Computed values

When unstrained ZnTe (F-43m) is measured, the volume is 28.22 Å³/atom (diffraction). Within PET-MAD-S 1.6+D3(BJ) (machine-learned potential), hexagonal ZnTe (P6_3mc) (-2% (0001) biaxial strain) is found to have a V/N of 27.2 Å³ per atom. monoclinic SnSi3C4 (Cm) was studied in GFN1-xTB (tight binding), where its V/N equals 11.7 Å³ per atom. Experiment gives unstrained MoN (P63mc) a volume of 10.01 Å³/atom (diffraction). Within PBEsol, MoN (P63/mmc) (-2.4% biaxial strain in the (0001) plane) is found to have a V/N of 9.5 Å³ per atom. Within PBE, triclinic Sc2InGaO6 (P1) (ordering with P1 symmetry, 57% of pairs unlike) is found to have a V/N of 12.5 Å³ per atom.